Calculated properties

compound  space group  functional  remark  result  experiment
MgMo2Si2  P4/mbm  DFT-r2SCAN  -  Mo quadrupolar coupling constant C_Q (absolute value) 2.41 MHz; highest Mo NQR frequency 0.661 MHz; zz component of the Si electric-field-gradient tensor in its principal axis system -0.91 ×10²¹ V/m²; EFG asymmetry (Si) 0.08  -
Hf2Zr3TaN6  C2/m  DFT-r2SCAN  -  average QTAIM atomic volume of Hf 10.7 Å3; average QTAIM atomic volume of Zr 11.6 Å3; average QTAIM atomic volume of Ta 11.8 Å3; average QTAIM atomic volume of N 12.0 Å3  -
Y2GaS  Cmcm  DFT-r2SCAN  -  g(E_F) 0.39 per eV per atom  -
KAgYCl5  C2/c  r²SCAN+rVV10  -  density of states effective mass for electrons 0.71 m₀; conduction-band effective DOS at 300 K 1.5e+19 per cm³; energy difference between the first and second conduction bands 0.27 eV; effective mass (holes) 6.5 m₀; density of states effective mass of holes 4.7 m₀; effective valence band density of states (300 K) 2.5e+20 per cm³  -
half-Heusler MnIrSb  F-43m  r²SCAN with spin–orbit coupling  -  orbital moment of Mn for a-axis magnetisation 0.044 μ_B; orbital moment of Ir for a-axis magnetisation 0.082 μ_B  -
Ti3Ni12Ga  P-6m2  DFT-r2SCAN  -  theoretical E_gap 0.00 eV  -
CeYPdSe3  Cmcm  DFT-HSE06  -  theoretical smallest valence-to-conduction band separation at the same k-point 1.14 eV  -
HfTi3C2Se2  P3m1  DFT-r2SCAN  -  G 125 GPa; Young modulus 301 GPa; Poisson ratio 0.20; D_calc 7.44 g/cm3; K 168 GPa; universal anisotropy index A^U 0.04  -
BaAu2P4  Fddd  DFT-r2SCAN  -  B_0 46 GPa  -
K6MgS4  P6_3mc  r²SCAN with spin–orbit coupling  -  hole-band spin splitting 5 meV; k-linear spin-splitting coefficient of the valence band 0.05 eV Å; conduction band spin-splitting energy 0.00 meV  -
SrInBr2Cl  P2_1/m  r²SCAN+rVV10  -  occupation n_5s per In atom 1.9; DOS-weighted average of E − E_VBM over occupied In 5s states -2.17 eV; occupation n_5p per In atom 0.8; occupation n_4p per Br atom 5.6; DOS-weighted average of E − E_VBM over occupied Br 4p states -2.08 eV; occupation n_3p per Cl atom 5.8  -
Ag3SnTe3  R-3  r²SCAN+rVV10  -  average Bader charge of Ag 0.14 e; average Bader charge of Sn 0.79 e; average Bader charge of Te -0.40 e  -
RbTcF8  P4/nmm  DFT-r2SCAN  -  V/N 14.1 Å^3/atom  -
LaYPTe  R3m  r²SCAN+rVV10  -  volume-specific absorption cross-section σ_abs/V of a small sphere in H₂O (400–700 nm) 9.2 μm²/μm³; volume-specific absorption cross-section σ_abs/V of a small sphere in H₂O (700–1350 nm) 7.0 μm²/μm³  -
BaHfRuO6  P312  DFT-r2SCAN  -  B_0 88 GPa  -
SrCaPt2Sn4  Amm2  DFT-r2SCAN  -  average QTAIM atomic volume of Sr 18.9 Å3; average QTAIM atomic volume of Ca 15.0 Å3; average QTAIM atomic volume of Pt 26.9 Å3; average QTAIM atomic volume of Sn 26.3 Å3  -
3R-silver gallium oxide  -  GW (G0W0 from r²SCAN)  -  theoretical smallest valence-to-conduction band separation at the same k-point 3.62 eV; Z_VBM 0.76; Z factor at the conduction band edge 0.80; theoretical E_g (with SOC) 2.12 eV; theoretical minimum direct band gap with spin-orbit coupling 3.58 eV  optical gap 2.38 eV (optical onset); AgGaO2 (β, cristobalite structure, Pna21): band gap 2.18 eV
Ni3Zn3Ge  R-3m  DFT-r2SCAN  -  resistivity–mean free path product along the worst axis 10.7 ×10⁻¹⁶ Ω m²  -
Ta2Ru5ZnB2  P4/mbm  DFT-r2SCAN  -  CIE 1976 lightness 78; redness (a*) 0.00; CIE b* -1; chroma (C*_ab) 1  -
Rh4ZnIn3  P4/mmm  DFT-r2SCAN  -  B_0 178 GPa  -
Mg3HfCo8  P3m1  DFT-r2SCAN  -  Hf-site μ_spin magnitude (incl. SOC) 0.37 μ_B; total spin moment (SOC included) 11.60 μB per formula unit  -
Tl2Cr2SnSe6  C2/m  r²SCAN+rVV10  -  energy above the convex hull 0.0 meV/atom; E_coh per atom 3.55 eV atom⁻¹; D_calc 6.49 g/cm3; SOC-corrected formation energy -0.628 eV atom⁻¹  -
SrPdAl5  P4/mmm  DFT-r2SCAN  -  interband imaginary permittivity ε″ at 0.5 eV 27; interband imaginary permittivity ε″ at 0.75 eV 27; interband imaginary permittivity ε″ at 1 eV 25; interband imaginary permittivity ε″ at 1.25 eV 25; interband imaginary permittivity ε″ at 1.5 eV 31; interband imaginary permittivity ε″ at 2 eV 29  -
Cu5S4  I-42m  DFT-r2SCAN  metallic, and in good metals electrons carry most of the heat  Pugh's ductility index (B/G) 3.06; longitudinal sound velocity 5.07 km s⁻¹; speed of sound (transverse waves) 2.42 km s⁻¹; mean sound velocity v_m 2.72 km s⁻¹; θ_Debye 319 K; glass limit of κ_lat 0.86 W/(m·K)  -